DFT results

TiSiC2 [P63mc] was studied in PBE, where its mean atomic volume equals 12 Å³ per atom.
GeAs2S2Te2 [I-4m2] was studied in r2SCAN, where its mean atomic volume equals 25 Å³ per atom.
Within PBEsol, GeTi3O8 [P312] (under uniaxial strain of -1.5% in the [0001] direction) is found to have a mean atomic volume of 23 Å³ per atom.
PtPdSTe [R3m] was studied in rev-vdW-DF2, where its mean atomic volume equals 20 Å³ per atom.
Within PBEsol, Li2Br3 [R-3c] (pressurized to 4 GPa) is found to have a mean atomic volume of 20 Å³ per atom.
TiIrSi2 [P4/mmm] was studied in LDA, where its mean atomic volume equals 13 Å³ per atom.
Within PBE, Ga3AlP3As [Cm] is found to have a mean atomic volume of 22 Å³ per atom.
willemite-II Si3N4 (pressurized to 6 GPa) was studied in GFN1-xTB (tight binding), where its mean atomic volume equals 10 Å³ per atom. Experiment gives Si3N4 (P63/m) at ambient pressure a volume of 10.40 Å³/atom (295 K, diffraction).
Within PET-OMat-S (machine-learned potential), In2GaP3 [P3m1] is found to have a mean atomic volume of 25 Å³ per atom.
Within GFN1-xTB (tight binding), Sn3Ge5 [Pm] (-0.5% biaxial strain in the (001) plane) is found to have a mean atomic volume of 27 Å³ per atom.
Within r2SCAN, Hf2Nb3N5 [R-3m] (at 10 GPa) is found to have a mean atomic volume of 11 Å³ per atom.
Ba2TiSnO6 [P4mm] (-0.5% (001) biaxial strain) was studied in PET-MAD-S 1.6 (machine-learned potential), where its mean atomic volume equals 13 Å³ per atom.
Ta3Al5 [Pmmm] (-1.2% (010) biaxial strain) was studied in MACE-MPA-0 (machine-learned potential), where its mean atomic volume equals 16 Å³ per atom.
Within MACE-MPA-0 (machine-learned potential), TiO2 [Fd-3m] is found to have a mean atomic volume of 25 Å³ per atom. Experimentally, TiO2 (P42/mnm) has a volume of 10.41 Å³/atom (diffraction).
Within PET-OMat-S (machine-learned potential), CrWB2 [Amm2] is found to have a mean atomic volume of 10 Å³ per atom.
Within PBEsol, NaSrTa2O6 [Cmmm] (+1% (001) biaxial strain) is found to have a mean atomic volume of 13 Å³ per atom.